| compound | symmetry | method | result | observed |
|---|---|---|---|---|
| ErPO4 | Cmcm, #63 | r2SCAN meta-GGA | formation energy per atom -3.22 eV/atom | ErPO4 (I41/amd): formation enthalpy = -1985 kJ/mol, or -3.429 eV/atom (powder, 298 K, oxide-melt drop solution calorimetry) |
| CuScOSe | P4/nmm, #129 | DFT-LDA | ρ_calc 6.09 g cm⁻³ | - |
| TiSnOF4 | P4 | r²SCAN with independent particles and HSE06's gap, at long wavelengths | independent-particle birefringence Δn in the long-wavelength limit 0.203; zero-frequency IPA refractive index n(0) 1.77 | - |
| Li2TaVO6 | R3 | HSE06 hybrid DFT | net magnetization 0.00 Bohr magnetons per atom | - |
| K3Nb3O6(BO3)2 | P31m, #157 | r2SCAN meta-GGA | static εr 23.4 | - |
| KAsH2 | Imm2 | r2SCAN meta-GGA | net magnetization 0.00 Bohr magnetons per atom | - |
| HfS2 (hafnium sulfide) | R-3m, #166 | r2SCAN meta-GGA | formation energy per atom -1.79 eV/atom | - |
| RbVTeO6 | C2 | a learned potential, harmonic, on a structure that the potential relaxed and DFT didn't | MLIP-predicted lowest ω_opt(Γ) (< 0 if imaginary) 42 cm^-1; ML-potential frequency of the top Gamma-point phonon excluding the LO shift 981 cm^-1; lowest phonon frequency at cell-doubling wavevectors from a machine-learning potential (negative if imaginary) 35 cm^-1; MLIP minimum phonon frequency ω_min (negative if imaginary, otherwise 0) 0 cm^-1; highest phonon wavenumber calculated with a machine-learning force field 989 cm^-1; first moment of the normalised phonon DOS from a machine-learned potential 383 cm^-1 | - |
| Li5Ta5W3O24 | R3 | r2SCAN meta-GGA | average volume per atom 11.3 Å3/atom | - |
| Li2ZrF6 (lithium zirconium fluoride) | C2/c, #15 | r²SCAN, of the electrons alone, at long wavelengths | refr. index 1.521; linear birefringence 0.035 | - |
| LaSbTe | I4/mmm, #139 | r²SCAN+rVV10 | formation energy per atom -1.48 eV/atom | - |
| Na2TiWO6 (sodium titanium tungsten oxide) | R3, #146 | HSE06 hybrid DFT | formation energy per atom -2.47 eV/atom | - |